First-principles data

Compound & Space group & System & Theory & Remark & Result & observed \\
\hline
barium disulfide & C2/c, monoclinic & - & HSE06 & - & high-frequency dielectric constant 4.47; refractive index n 2.11; birefringence 0.316; sub-gap reflectivity R 0.128; electronic polarizability 11.2 Å³ per formula unit & - \\
Ga$_5$As$_2$PS$_3$ & Pmm2, orthorhombic & - & r²SCAN + SOC & - & intrinsic σ/τ along the a axis at 900 K 0.00056 ×10¹⁸ per Ω m s; relaxation-time-normalized electrical conductivity of the undoped crystal parallel to the b axis at 900 K 0.00016 ×10¹⁸ per Ω m s; intrinsic σ/τ along c at 900 K 0.00022 ×10¹⁸ per Ω m s & - \\
CaCdGe & P-62m, hexagonal & - & r2SCAN & - & cell volume per atom 23.0 Å^3/atom & - \\
La2Pd2O5 & P42/m & at 300 K & r2SCAN & - & median phonon mean free path for heat conduction 81 nm; median speed of heat-carrying phonons 2.8 km s⁻¹; median τ$_{ph}$ (heat carriers) 20 ps & - \\
Li$_5$ReO$_6$ & C2/m, monoclinic & at T = 300 K & r2SCAN & - & median phonon mean free path for heat conduction 17 nm; median speed of heat-carrying phonons 3.4 km s⁻¹; median τ$_{ph}$ (heat carriers) 4.7 ps & - \\
ordered Mg$_{0.875}$Cd$_{0.0625}$Zn$_{0.0625}$O & Pmmm, orthorhombic & electrons in the conduction band & r²SCAN + SOC & - & thermoelectric power at 600 K and a carrier density of 1e+18 cm⁻³ -453 μV/K; thermoelectric power at 600 K and a carrier density of 1e+19 cm⁻³ -259 μV/K; thermoelectric power at 600 K and a carrier density of 1e+20 cm⁻³ -97 μV/K & - \\
PtSe4 & P21/c & - & HSE06 + SOC & - & intrinsic thermopower at 300 K -7 μV/K; intrinsic thermopower at 600 K -14 μV/K; intrinsic thermopower at 900 K -13 μV/K & - \\
Zr2Ru3Sb2 & R3m & - & r2SCAN & - & powder SHG coefficient 90.8 pm/V; maximum SHG coefficient d for parallel pump and harmonic polarizations 121 pm/V; Miller's delta 0.008 pm/V & - \\
6R-PbI2 & R-3m & - & r²SCAN+rVV10 & - & formation enthalpy -0.73 eV atom⁻¹ & PbI2 (P-3m1): formation enthalpy -175.48 kJ/mol (298 K) \\
Ba3SrMg2Si4O14 & Cm & at 600 K & r2SCAN & - & cubic anharmonic force as a percentage of the harmonic force at classical thermal displacements 20; Γ$_{4ph}$ as a percentage of Γ$_{total}$ for heat-carrying phonons 13; percentage contribution of tunneling to thermal conductivity 37 & - \\
LaBi$_2$O$_4$I & P4/mmm, tetragonal & - & r2SCAN & - & cell volume per atom 19.7 Å^3/atom & volume 19.32 Å³/atom (diffraction) \\
BaSi$_2$As$_2$ & P4$_2$mc, tetragonal & - & r²SCAN+rVV10 & - & mean onsite force constant of the barium atoms 57 N/m; mean onsite force constant of the silicon atoms 186 N/m; mean onsite force constant of the arsenic atoms 138 N/m & - \\
LaAgO$_3$ & Pbcm, orthorhombic & hole transport & r²SCAN + SOC & The undoped crystal's own electrons and holes change the coefficient by 10 μV/K or more up to 10¹⁸ per cm³ at 900 K, and the second set's often at heavier doping and lower temperature too. Those values hang on the gap, and on giving electrons and holes the same relaxation time. r2SCAN usually makes a gap too narrow. HSE06 gives these bands a gap of 2.71 eV & maximum power factor divided by relaxation time at 300 K 13 ×10¹⁰ W/(m K² s); maximum power factor divided by relaxation time at 600 K 24 ×10¹⁰ W/(m K² s); maximum power factor divided by relaxation time at 900 K 27 ×10¹⁰ W/(m K² s) & - \\
Ag$_2$HfF$_6$ & P-62m, hexagonal & hole transport & HSE06 + SOC & The holes are so heavy that they may hop rather than move in bands, which the calculation assumes & thermoelectric power at 600 K and a carrier density of 1e+18 cm⁻³ 866 μV/K; thermoelectric power at 600 K and a carrier density of 1e+19 cm⁻³ 668 μV/K; thermoelectric power at 600 K and a carrier density of 1e+20 cm⁻³ 470 μV/K; thermoelectric power at 600 K and a carrier density of 1e+21 cm⁻³ 276 μV/K & - \\
shandite-type Pd$_3$Pb$_2$S$_2$ & - & hole transport & r²SCAN + SOC & The undoped crystal's own electrons and holes change the coefficient by 10 μV/K or more up to 10²¹ per cm³ at 300 K, up to 10²¹ at 600 K and up to 10²¹ at 900 K, and the second set's often at heavier doping and lower temperature too. Those values, of which some even have their sign reversed, hang on the overlap, and on giving electrons and holes the same relaxation time. r2SCAN can close a real gap & thermoelectric power at 300 K and a carrier density of 1e+18 cm⁻³ -19 μV/K; thermoelectric power at 300 K and a carrier density of 1e+19 cm⁻³ -19 μV/K; thermoelectric power at 300 K and a carrier density of 1e+20 cm⁻³ -14 μV/K; thermoelectric power at 300 K and a carrier density of 1e+21 cm⁻³ 18 μV/K & - \\
Ba2PdHfO6 & Fm-3m & - & r2SCAN & - & hole Fröhlich coupling constant 3.1; Fröhlich α for electrons 1.4 & - \\